Crystal	Space group	System	Theory	Remark	Result	lab value
hafnium molybdenum niobium germanide HfMoNb2Ge2	No. 107	-	r2SCAN+SOC	-	average volume per atom 17.4 Å3/atom	-
TaAlIr3	Cmcm	-	HSE06 hybrid DFT	-	E_form -0.73 eV per atom	-
scheelite-type yttrium orthovanadate	-	uniaxial strain ε = +2% along [001]	HSE06+BSE	-	lowest direct exciton binding energy 1.048 eV; energy of the lowest optically active exciton 3.759 eV; refractive index at λ = 589 nm from the Bethe–Salpeter equation 2.258	unstrained YVO4 (tetragonal, I41/amd): refractive index = 2.1 (single crystal, average index)
Mg3PbSe4	I-42m	-	DFT (PBEsol)	-	E_form -0.95 eV per atom	-
Ti2ZnGa	I4/mmm	-	HSE12	-	lowest zone-centre optic mode frequency (negative when imaginary) 180.7 cm⁻¹	-
potassium mercury aluminum sulfide KHg2AlS4	No. 23	-	r2SCAN+D3(BJ)+SOC	-	average volume per atom 25.2 Å3/atom	-
rubidium palladium mercury chloride Rb2PdHg2Cl8	No. 12	+2.25% [010]/[001] shear strain	DFT (PBEsol)	-	computed direct band gap 1.839 eV	-
lanthanum scandium antimonide LaScSb	No. 129	-	rSCAN	-	D(E) averaged from about 0.4 eV below to about 0.4 eV above EF 1.073 states/eV per atom	-
intermetallic TiNi3Al2	No. 123	-	PET-OMat-S (machine-learned potential)	-	bulk modulus K 155 GPa	-
ZrClBr2	No. 40	-	r2SCAN+D3(BJ)	-	volumetric mass density 4.013 g/cc; average distance from each atom to its closest neighbor 2.623 Å; lattice constant a 6.142 Å; lattice parameter b 6.726 Å; c lattice constant 11.48 Å; mean separation ⟨d⟩ between chlorine and its 2 closest neighbors 2.556 Å	-
calcium zirconium hafnium oxide CaZrHf2O7	No. 5	-	HSE06 hybrid DFT	-	lowest zone-centre optic mode frequency (negative when imaginary) 55.86 cm⁻¹	-
CdZn3S3Se	No. 160	+4.5% [0001]/[11-20] shear strain	HSE06 hybrid DFT	without LO-TO splitting	maximum zone-center phonon frequency (no LO-TO splitting) 336 cm⁻¹	-
InAlB2N4	No. 25	-	r2SCAN meta-GGA	-	computed energy gap 2.60 eV	-
In5Zn	Cmmm	-	DFT (PBEsol)	without LO-TO splitting	maximum zone-center phonon frequency (no LO-TO splitting) 124 cm⁻¹	-
Pb2Fe2OS2F2	No. 139	-	DFT (PBEsol)	-	bulk modulus K 77 GPa	-
intermetallic Ca2AgCd	No. 123	at the lattice parameters of Ca2AgIn	optB88-vdW	-	computed energy gap 0.00 eV	-
AlN (aluminum nitride)	No. 136	(110) biaxial strain, ε = -2%	DFT (PBEsol)	-	average volume per atom 10.6 Å3/atom	unstrained AlN (P63mc): volume = 10.43 Å³/atom (diffraction)
rubidium sodium scandium sulfide RbNaSc2S4	No. 187	-	WC	-	average volume per atom 21.6 Å3/atom	-
AlB2-type tantalum diboride	-	-	PET-MAD-S 1.6 (machine-learned potential)	without LO-TO splitting	maximum zone-center phonon frequency (no LO-TO splitting) 832 cm⁻¹	-
SrB2HfO6	R-3c	-	r2SCAN meta-GGA	-	electron effective mass m* 0.91 m0	-
C2ClNO	No. 2	under an applied pressure of 6 GPa	DD-RSH-CAM	-	computed direct band gap 6.029 eV	-
intermetallic Y3Cu2Ag	No. 123	-	r2SCAN meta-GGA	-	intrinsic resistivity at 300 K 23.1 μΩ·cm	-
cobalt aluminum silicide Co2AlSi2	No. 164	(10-10) biaxial strain, ε = +1.5%	r2SCAN+rVV10	-	computed energy gap 0.00 eV	-
rubidium potassium iridium fluoride Rb2KIrF6	No. 225	-	GLLB-SC	-	computed energy gap 4.49 eV	-
HfVS2Se2	P2/m	-	DFT-LDA	-	D(E) averaged from about 0.4 eV below to about 0.4 eV above EF 0.561 states/eV per atom; DOS spin polarization near EF 66.18 %; largest local magnetic moment (spin contribution) 1.169 Bohr magnetons	-
MgCd2Zn2Se5	I-4m2	-	DFT-LDA	-	average volume per atom 24.8 Å3/atom	-
intermetallic TiNiGa	No. 189	-	MS-B86bl	doubtful: it includes the strain energy of another functional's geometry	E_form -0.62 eV per atom	-
SrZrAs2O8	No. 12	-	r2SCAN meta-GGA	doubtful: two programs disagree under PBEsol	mean separation ⟨d⟩ between arsenic and its 4 closest neighbors 1.686 Å	-
LaYBiSe	Cm	-	SOGGA	-	average volume per atom 28.4 Å3/atom	-
RbAuH2I4	No. 23	-	DFT (PBEsol)	-	E_form -0.51 eV per atom	-
RbTcO4 (rubidium pertechnetate)	No. 88	at the lattice parameters of KTcO4	DFT (PBEsol)	-	computed energy gap 3.48 eV	-
RuAl4	P-6m2	-	r2SCAN meta-GGA	-	intrinsic resistivity at 300 K 7.2 μΩ·cm	-